At the DFT code (PBEsol) level, HfO2: polar orthorhombic HfO2 with 2 Si added, and 2 Hf and 1 O removed, in charge state +2, structure d89fbc shows a net change in energy since the start of 0.23 eV.
At the HSE level, K2PtAs2 in No. 63 shows a theoretical energy gap of 0.97 eV.
According to HSE06 level and multiphonon plus radiative capture, with detailed balance, Ca incorporated into Al18Ga18N36 has a peak temperature in deep level transient spectroscopy of 466 K.
At the HSE06 defect energies in mass action level, 10^18.5 cm⁻³ Al-doped 4H-SiC from growth at 1700 °C and anion share 1 shows a decimal logarithm of the hole number density per cubic centimetre of 17.41, a common logarithm of the compensating charge per cubic centimetre of 13.06 and a supersaturation of the dopant of -0.844 eV.
At the VASP (PBEsol with hybrid band edges) level, CuBr, doped with 10^16 cm⁻³ Na, grown at 190 °C with anion share 0.7 shows a decimal logarithm of the hole number density per cubic centimetre of 15.14, an acceptor level EA of 0.238 eV, a common logarithm of the compensating charge per cubic centimetre of 19.19, a log₁₀ of the solute saturation concentration in cm⁻³ of 17.75 and a supersaturation of the dopant of -0.161 eV.
According to r²SCAN+U ΔSCF, scaled to measurement, strontium thioaluminate in No. 4 has a lowest Eu²⁺ 4f–5d absorption energy of 2.94 eV and an energy of the radiative 5d → 4f transition of divalent europium of 2.75 eV.
In the lab, Li2GeO3 (Cmc21) shows an optical gap of 6.0 eV. According to HSE, Li2GeO3 in C2/m has a theoretical minimum vertical gap between the valence and conduction bands of 6.62 eV.
According to GGA-PBE, the (010) surface of BaSi in Cmcm has a surface energy of 0.25 J m⁻².
At the r²SCAN+rVV10 level, ZnBeS2 in No. 160 shows a theoretical energy gap of 3.21 eV.
According to r²SCAN, Pd2Tl in No. 62 has a ρ of 13.30 g/cm³, an E_hull (compound itself excluded from the hull) of 21 meV per atom, an atomisation energy per atom of 3.67 eV atom⁻¹ and a DOS at EF of 0.41 per eV per atom.
At the r²SCAN level, RhIr2Te5Se in No. 8 shows a ρ of 9.51 g/cm³, an E_hull (compound itself excluded from the hull) of 29 meV per atom, an atomisation energy per atom of 4.10 eV atom⁻¹ and a DOS at EF of 0.25 per eV per atom.
At the learned potential, on a structure that it relaxed and DFT didn't level, the (010) surface plane of DyCo2NiB2 in No. 65 shows a MLIP adsorption energy E_ads of N at the MLIP-relaxed geometry of -1.25 eV.